Within DFT-r2SCAN, rhombohedral HgAlO2 (space group R-3m) is found to have a calculated band gap of 0.0 eV.
Within DFT-PBE, tetragonal Mg7V (space group I4/mmm) (biaxial ε_∥ = +2.4%, (110) plane) is found to have a calculated band gap of 0.0 eV.
rhombohedral BiRuFe2O6 (space group R3) was studied in AM05, where its calculated band gap equals 0.0 eV.
Within DFT (LDA), zinc-blende beryllium monoxide is found to have a calculated band gap of 6.7 eV. When BeO (P63mc) is measured, the band gap is 10.6 eV.
Within SCAN, monoclinic GaAlSb2 (space group Cm) (Cm configuration, 39% heteroatomic pairs) is found to have a calculated band gap of 0.7 eV.
trigonal Sr2In2AlPb (space group P3m1) (+1.2% uniaxial deformation along [1-100]) was studied in DFT-PBE, where its calculated band gap equals 0.0 eV.
SnGeO4 (space group Cmmm) (-3% biaxial strain in the (010) plane) was studied in WC (remark: doubtful: the result may owe much to the strain of another method's geometry), where its calculated band gap equals 1.3 eV.
cubic lanthanum aluminium oxide (space group Pm-3m) (biaxial ε_∥ = +0.75%, (001) plane) was studied in DFT-HSE06, where its calculated band gap equals 4.8 eV. In experiments on unstrained LaAlO3 (R-3c), the band gap is 5.6 eV (single crystal, optical measurement).
hexagonal InB5N6 (space group P-62m) (pressure: 4 GPa) was studied in SCAN, where its calculated band gap equals 2.2 eV.
AgZn (space group P4/mmm) was studied in RPBE, where its calculated band gap equals 0.0 eV. In experiments on AgZn (phase not stated), the band gap is 0 eV (metallic, no gap).
A sheet of Hf3S4Se2 (-1% uniaxial strain in its plane, at right angles to a shortest lattice vector) was studied in DFT-PBE, where its calculated band gap equals 0.9 eV.
orthorhombic SrPbTi2O6 (space group Pmm2) was studied in PBE0, where its calculated band gap equals 4.6 eV. In experiments on Pb0.5Sr0.5TiO3 (alloy), the optical gap is 3.55 eV (film).